DFT results

Q: What does r²SCAN give for smithsonite (ZnCO3) in R-3c?
A: The atomic volume is 9 Å^3/atom.
Experimentally, it has a volume of 9.39 Å³/atom (diffraction).

Q: What does band alignment in G0W0 (on r2SCAN's bands) give for the (110) surface of NaGaTe2 in I4/mcm (remark: about 0.6 eV less on a face of like energy)?
A: The limiting driving force for water splitting at pH 7 on the most stable surface (G0W0) is -0.51 eV.

Q: What does r2SCAN+rVV10 give for BaBi2S4 in P-6?
A: The calculated electronic band gap is 1.5 eV.

Q: What does r2SCAN+rVV10 give for WMo2O8 in Cmmm?
A: The ρ is 5.76 g/cm³, the formation energy ΔEcp relative to the most competing phases is 43 meV/atom, the atomization energy per atom is 6.09 eV per atom and the density of states at the Fermi energy is 0.25 per eV per atom.